{"formula": "CsRbAgSb", "sg": "Ama2", "case": "+1.5% biaxial strain in the (001) plane", "xc": "r2SCAN", "volume [Å³/atom]": 41.4}
{"formula": "Ga3SbS3", "sg": "Cm", "xc": "LDA", "volume [Å³/atom]": 23.8}
{"formula": "Zn3Cd2S4Se", "sg": "No. 119", "xc": "PBEsol", "remark": "without LO-TO splitting", "highest zone-center phonon [cm-1]": 313}
{"formula": "zinc blende gallium monoarsenide", "sg": "No. 216", "case": "shear strain of +0.75% between the [110] and [001] directions", "xc": "r2SCANh", "calculated smallest direct gap [eV]": 1.525, "energy relative to the unstrained cell [meV/atom]": 0.246, "shear stress [GPa]": 0.462, "experimental value": "unstrained GaAs (zincblende, F-43m): band gap = 1.42 eV (297 K, earlier measurement quoted from literature)"}
{"formula": "Sr2TeCl2", "sg": "No. 164", "xc": "rVV10", "volume [Å³/atom]": 32.2}
{"formula": "LaAg2Zn", "sg": "R-3m", "xc": "MACE-MPA-0 (machine-learned potential)", "lowest optical phonon at the zone centre (negative if imaginary) [cm⁻¹]": 30.20}
{"formula": "CuCl3", "sg": "No. 12", "case": "-3.6% axial strain in the [001] direction", "xc": "rVV10", "magnetic moment [μB/atom]": 0.00}
{"formula": "VTiZrN3", "sg": "No. 149", "xc": "PET-OMat-S (machine-learned potential)", "shear modulus (Hill average) [GPa]": 134.7, "Young's modulus (Hill average) [GPa]": 341.4, "elastic constant C11 [GPa]": 391.9, "elastic constant C12 [GPa]": 112.9, "elastic constant C13 [GPa]": 180.3, "elastic constant C33 [GPa]": 512.6}
{"formula": "ZrTi2Ni3Si3", "sg": "P3m1", "xc": "LDA", "volume [Å³/atom]": 14.3}
{"formula": "Al2LuYO6", "sg": "No. 148", "xc": "mBEEF", "calculated smallest direct gap [eV]": 5.492}
{"formula": "SnPd5", "sg": "No. 12", "xc": "PET-OMat-S (machine-learned potential)", "lowest optical phonon at the zone centre (negative if imaginary) [cm⁻¹]": 96.04}
{"formula": "IrPTe", "sg": "No. 31", "xc": "MS2", "calculated band gap [eV]": 0.49}